beryl (Be3Al2Si6O18) by RPBE => elastic constant C33 256 GPa, elastic constant C44 59.1 GPa, elastic constant C66 80.6 GPa [experiment: C33 280 GPa (beryl), C44 66.1 GPa (hexagonal, single crystal, 298 K), C66 86.6 GPa (beryl, single crystal, bending and twisting rods)]
sylvanite AgAuTe4 by RPBE => atomic volume 32.1 Å³/atom [experiment: volume 27.81 Å³/atom (diffraction)]
Na3VB6O13 (P212121), on the r2SCAN structure by an optimally tuned hybrid => calculated direct band gap 6.61 eV
Td-tungsten ditelluride by LDA => a 3.446 Å, lattice parameter b 6.216 Å, length of lattice vector c 13.812 Å [experiment: a = 3.496, b = 6.282, c = 14.073 Å (orthorhombic Td, earlier experimental lattice parameter, on the paper's own axes)]
monoclinic molybdenum oxydichloride (#12) by HSE06 => atomic volume 22.3 Å³/atom
hexagonal perovskite Ba5Ta4O15, on the r2SCAN structure by evGW0 => calculated direct band gap 5.36 eV
monoclinic potassium metasilicate (#14) by PBEsol => lattice parameter b 12.793 Å, length of lattice vector c 15.675 Å, beta 107.12 °
alpha-lithium nitride, on the r2SCAN structure by AFQMC (remark: in a supercell of 24 atoms, carried to the infinite crystal by the RPA) => atomic volume 11.1 Å³/atom [experiment: volume 11.36 Å³/atom (diffraction)]
NaI (Fm-3m) by optB86b-vdW => isotropic shear modulus 10.0 GPa, polycrystalline Young's modulus E 25.2 GPa, isotropic Poisson ratio ν 0.257, elastic constant C11 37.6 GPa, elastic constant C12 7.1 GPa, elastic constant C13 7.1 GPa [experiment: shear modulus 8.5 GPa (cubic, 293 K, polycrystal average from single-crystal data), Young's modulus 22 GPa, Poisson's ratio 0.27 (cubic, 293 K, polycrystal average from single-crystal data), C11 29.31 GPa (single crystal, 293 K, ultrasonic), C12 9.12 GPa (single crystal, 300 K)]
xenotime YPO4 (I41/amd), on the r2SCAN structure by DD-r²SCANH with spin-orbit coupling => calculated direct band gap 9.90 eV [experiment: optical gap 8.55 eV (powder, 7 K, exciton peak in VUV luminescence excitation spectrum)]
C40 TaSi2 (P6422) by revPBE => a 4.823 Å, length of lattice vector c 6.618 Å [experiment: a = 4.773, c = 6.552 Å (CrSi2 type)]
gamma-copper(I) iodide by r²SCANh (remark: of the electrons alone, at long wavelengths) => optical index n 2.27, birefringence δ 0.000 [experiment: refractive index 2.321 (at 632.8 nm)]
TlAsSe2 (P21/c) by rVV10 => atomic volume 28.9 Å³/atom [experiment: volume 27.29 Å³/atom (293 K, diffraction)]
hexagonal tungsten tetraboride (#194) by optB86b-vdW => elastic constant C33 966 GPa, elastic constant C44 152 GPa, elastic constant C66 217 GPa
ZB gallium arsenide, on the r2SCAN structure by G0W0@r²SCAN, plus r²SCAN's shift by spin-orbit coupling => calculated direct band gap 1.35 eV [experiment: band gap 1.43 eV (sphalerite, at Γ)]
chalcopyrite silver aluminum sulfide by BLYP => atomic volume 22.8 Å³/atom [experiment: volume 20.80 Å³/atom (diffraction)]